Task: estimate the SCAN+rVV10 result for CsKAg<sub>2</sub>O<sub>4</sub> [C2] (-3% (001) biaxial strain).
Answer: energy relative to the unstrained cell 7.377 meV/atom and mean in-plane stress, positive in tension -1.763 GPa

Q: What does r²SCAN give for MgAgPtZn [F-43m]?
A: The electron-phonon coupling constant λ is 0.360 and the electrons' mean free path at 300 K is 15.23 nm.

Task: estimate the GGA-PBEsol result for CuIrGeS<sub>4</sub> [Imma].
Answer: mean electron mass 0.39 electron masses

Task: estimate the WC result for B2 NiMn (+3% uniaxial deformation along [111]).
Answer: net moment 2.19 μB per atom

Task: estimate the HSE06 result for Au<sub>4</sub>Pb<sub>4</sub>Bi<sub>3</sub>Sb [P-43m] (remark: doubtful).
Answer: density of states within about 0.4 eV of the Fermi level 0.280 states/eV per atom

Task: estimate the r²SCAN result for MgNiCuZn [F-43m] (at 10 GPa).
Answer: lattice constant a 5.777 Å, density 7.302 g/cm³, mean distance to the nearest neighbour 2.501 Å, shortest distance from Zn to its first shell of neighbours 2.501 Å, longest distance from Zn to its first shell of neighbours 2.501 Å and change in volume -7.078 %

Q: What does OFR2 give for zircon-type hafnium silicate (+3% biaxial strain parallel to (001), zero out-of-plane strain)?
A: The energy relative to the unstrained cell is 26.80 meV/atom and the mean in-plane stress, positive in tension is 12.60 GPa.

Q: What does HSE06 give for CuAl<sub>4</sub>Si [I4<sub>1</sub>/amd]?
A: The calculated band gap is 0.00 eV.

Task: estimate the r2SCAN+D3(BJ) result for InGaSe<sub>2</sub>Te [Cm].
Answer: shortest distance from Ga to its first shell of neighbours 2.328 Å and longest distance from Ga to its first shell of neighbours 2.644 Å

Task: estimate the r²SCAN result for PtAl<sub>4</sub> [I4/mmm] (lattice parameters set to CoAl<sub>4</sub> values).
Answer: density of states within about 0.2 eV of the Fermi level 0.309 states/eV per atom

Q: What does BEEF-vdW give for Co<sub>2</sub>CrTe<sub>4</sub> [P-42m] (remark: not the ground state; doubtful)?
A: The volume is 27.5 Å³ per atom.

Q: What does WC give for PdSe<sub>2</sub> (palladium diselenide) [P2<sub>1</sub>/c] (remark: doubtful: the cell's symmetry or starting geometry may have kept it from a lower structure; without LO-TO splitting)?
A: The top optical phonon is 236 cm⁻¹.
Measurements on PdSe2 (orthorhombic puckered pentagonal layered, Pbca) find a highest zone-centre phonon of 271.5 cm⁻¹ (300 K, Raman).

Task: estimate the LDA result for MnP-type palladium monosilicide [Pnma].
Answer: density of states within about 0.2 eV of the Fermi level 0.281 states/eV per atom

Task: estimate the r²SCAN result for Cs<sub>2</sub>H<sub>2</sub>FBr<sub>3</sub> [Fmm2] (lattice parameters set to Cs<sub>2</sub>H<sub>2</sub>FCl<sub>3</sub> values) (remark: without LO-TO splitting).
Answer: top optical phonon 2963 cm⁻¹

Task: estimate the WC result for LiZrPdIn [F-43m].
Answer: volume 17.0 Å³ per atom

Task: estimate the r²SCAN result for SnGe<sub>4</sub> [Imma] (+2.4% biaxial strain parallel to (100), zero out-of-plane strain).
Answer: density of states within about 0.2 eV of the Fermi level 0.054 states/eV per atom, energy relative to the unstrained cell 12.98 meV/atom and mean in-plane stress, positive in tension 3.260 GPa

Task: estimate the PET-MAD-S 1.6 (machine-learned potential) result for CuAgGeS2Te [Cm] (+3% biaxial strain in the (010) plane).
Answer: volume 23.9 Å³ per atom

Q: What does GGA-PBEsol give for RbC2N2Br [C2/m]?
A: The energy of formation is 0.10 eV per atom.

Task: estimate the GGA-PBEsol result for Rb<sub>3</sub>TeF [Pm-3m].
Answer: lowest optical phonon at the zone centre (negative if imaginary) 47.80 cm⁻¹

Q: What does SCAN+rVV10 give for Sc<sub>3</sub>InN<sub>4</sub> [Pmmm] (-1.2% (010) biaxial strain)?
A: The calculated smallest direct gap is 1.114 eV.

Task: estimate the PET-OMat-S (machine-learned potential) result for LaMnAsO<sub>6</sub> [P312] (lattice parameters set to LaMnSbO<sub>6</sub> values).
Answer: lowest optical phonon at the zone centre (negative if imaginary) 83.32 cm⁻¹

Task: estimate the HSE12s result for NiPSe<sub>3</sub> (nickel phosphorus triselenide) [C2/m] (+1.2% (001) biaxial strain) (remark: not the ground state).
Answer: net moment 0.40 μB per atom

Task: estimate the r²SCAN result for BaSr2Zr3O9 [P4/mmm] (remark: doubtful).
Answer: hole mass (harmonic mean over directions) 1.700 m_e

Q: What does GGA-PBEsol give for Y<sub>2</sub>InSn [Amm2]?
A: The bulk modulus is 68 GPa.